Calculated properties

2H-gallium(II) sulfide | GW (G₀W₀@PBE) | calculated band gap 2.4 eV; vs experimental value: band gap 2.5 eV
ordered Cd0.25Zn0.75O in P1 | HSE06@PBE | calculated band gap 1.9 eV; vs experimental value: Cd0.25Zn0.75O (alloy, P63mc): band gap 2.46 eV (film, near-band-edge luminescence)
Ta2Nb4AsP5 in Imm2, +3% uniaxial strain along [001], other dimensions held | DFT (PBEsol) | calculated band gap 0.0 eV
silver subfluoride (Ag2F) | rVV10 | calculated band gap 0.0 eV; vs experimental value: band gap 0 eV (hexagonal, a metal, no gap)
AlBN2 in P-6m2, at 4 GPa | DFT-LDA | calculated band gap 1.9 eV
C15 HfV2 in Fd-3m | r2SCAN meta-GGA | calculated band gap 0.0 eV; vs experimental value: band gap 0 eV (C15 Laves (MgCu2 type), a metal, no gap)
FeSi-type ruthenium monosilicide | r2SCAN meta-GGA | calculated band gap 0.3 eV; vs experimental value: band gap 0.31 eV (activated resistivity)
SnIn2Se2Te2, free-standing 2D crystal | HSE06 hybrid DFT | calculated band gap 0.0 eV
CsSnI2Br perovskite in P4/mmm | DFT (PBE) | calculated band gap 0.2 eV; vs experimental value: CsSnI2Br (phase not stated): optical gap 1.37 eV (Tauc plot)
Cu4O2SeS in P2, -2.25% biaxial strain in the (001) plane, other dimensions held | PBE+D3(BJ)+U | calculated band gap 0.0 eV
ordered CuIn0.25Ga0.75O2 in C2/m, +1.6% biaxial strain in the (001) plane | revPBE | calculated band gap 0.8 eV
Ba2CaTeO6 in I4/m | PW91 | calculated band gap 3.0 eV